Computed values

formula	space group	system	method	remark	result	expt.
Li$_2$Mg$_2$Mn$_3$As$_4$ (lithium magnesium manganese arsenide)	I$\bar{4}$2m	-	HSE	-	calculated minimum direct band gap 1.77 eV	-
intermetallic TiMnPt	P4/nmm	-	r²SCAN	-	E$_f$ -0.6 eV atom⁻¹	-
Nd$_2$O$_3$ (neodymium oxide)	P4/mbm	-	HSE	4f levels left out	calculated E$_{gap}$ 2.2 eV	Nd2O3 (P-3m1): band gap 4.7 eV (single crystal, optical absorption edge)
Ge$_2$LaSbSe$_6$	R3	-	rev-vdW-DF2	-	calculated band gap of the free-standing monolayer 1.29 eV	-
La4Cu3Sb5As3	Pmm2	-	r2SCAN+rVV10	-	calculated E$_{gap}$ 0.0 eV	-
Ba$_2$Be$_3$O$_5$ (barium beryllium oxide)	P321	-	r²SCAN	-	E$_f$ -2.9 eV atom⁻¹	-
pentlandite-type Co$_8$FeS$_8$	-	-	r²SCAN	-	E$_f$ -0.4 eV atom⁻¹	-
NiPSe3	C2/m	-	r2SCAN+rVV10	-	mean atomic volume 21 Å^3/atom	-
K2OsI6	I4/mmm	-	r2SCAN+rVV10	-	mean atomic volume 37 Å^3/atom	-
Ni7Rh8Al	P-42m	-	r²SCAN	-	site magnetic moment (max.) 0.98 μ_B; net magnetization 0.60 T; Fermi-level spin polarization magnitude 6 %; energy of the lowest non-ferromagnetic order relative to the ferromagnetic state 17 meV per magnetic atom	-
CsGdS2	R-3m	-	r²SCAN	-	site magnetic moment (max.) 6.97 μ_B; net magnetization 0.00 T; energy of the lowest non-ferromagnetic order relative to the ferromagnetic state -2 meV per magnetic atom	-
Ba$_3$Fe$_2$TiO$_9$ (barium iron titanium oxide)	P3m1	-	r²SCAN	-	crystal density 6.33 g cm⁻³; atomization energy per atom 5.64 eV atom⁻¹	-
chalcopyrite MgP$_2$Si	-	-	QSGW	-	calculated E$_{gap}$ 2.6 eV	band gap 2.34 eV (chalcopyrite, UV-vis-NIR transmittance)
KLaTc$_2$O$_6$ (potassium lanthanum technetium oxide)	Pmma	-	r2SCAN+rVV10	-	calculated minimum direct band gap 1.62 eV	-
intermetallic Sm$_5$MgBi$_3$	P6$_3$/mcm	-	the Hubbard-I limit (on PBEsol, with multiplets scaled to measurement)	-	f-ion valence in the Hubbard-I approximation 3; valence-band-to-f charge-transfer energy in the Hubbard-I approximation 0.5 eV	-
Ta2VCo	Amm2	-	r²SCAN	-	mean atomic volume 15 Å^3/atom	-
NiTiF$_6$ (nickel titanium fluoride)	P$\bar{3}$1c	-	r2SCAN+U	-	E$_f$ -3.1 eV atom⁻¹	-
KBiO$_2$ (potassium bismuth oxide)	Fdd2	-	r2SCAN+rVV10	-	E$_f$ -1.5 eV atom⁻¹	-
CsF$_3$Nb$_2$O$_4$	Fmm2	-	r2SCAN+rVV10	-	crystal density 5.25 g cm⁻³; signed distance to the hull of all other phases (positive above) 184 meV/atom; atomization energy per atom 5.80 eV atom⁻¹	-
GdMoC$_2$ (gadolinium molybdenum carbide)	P6$_3$/mmc	-	LDA	-	magnetization M 0.0 μB per atom	-
BaGe2	Imma	-	r²SCAN	-	magnetization M 0.0 μB per atom	-
Li$_3$PSe$_4$	I$\bar{4}$2m	-	HSEsol	-	mean atomic volume 22 Å^3/atom	-
NaBa2NCl2	P63/mmc	-	r2SCAN+rVV10	-	mean atomic volume 26 Å^3/atom	-
CsCdSb (cesium cadmium antimonide)	P$\bar{6}$m2	-	r2SCAN+rVV10	-	E$_f$ -0.5 eV atom⁻¹	-
TaWB	P4/mbm	-	HSE	-	calculated E$_{gap}$ 0.0 eV	-
KMnO2	C2/m	-	r2SCAN+U+rVV10	-	site magnetic moment (max.) 3.33 μ_B; net magnetization 0.00 T; energy of the lowest non-ferromagnetic order relative to the ferromagnetic state -43 meV per magnetic atom	-
Lu$_2$Hf$_4$O$_{11}$ (lutetium hafnium oxide)	Cm	-	r²SCAN	-	calculated E$_{gap}$ 4.1 eV	-
Cu$_2$Ti$_3$O$_7$ (copper titanium oxide)	P$\bar{1}$	-	HSE	-	mean atomic volume 11 Å^3/atom	-
GdIrSi$_3$ (gadolinium iridium silicide)	I4mm	-	r²SCAN	-	site magnetic moment (max.) 7.04 μ_B; net magnetization 0.00 T; Fermi-level spin polarization magnitude 0.0 %; energy of the lowest non-ferromagnetic order relative to the ferromagnetic state -7 meV per magnetic atom	-
CrHLi$_2$O$_2$	Immm	-	r²SCAN	-	crystal density 3.34 g cm⁻³; signed distance to the hull of all other phases (positive above) 18 meV/atom; atomization energy per atom 4.21 eV atom⁻¹	-
Pt3Al3Sn4	Im-3m	-	GGA-PBE	-	magnetization M 0.0 μB per atom	-
Ta7Ni7B2P5	Amm2	compare: mixture	GGA-PBE	-	DFT-PBE energy gap E$_g$ 0.00 eV	-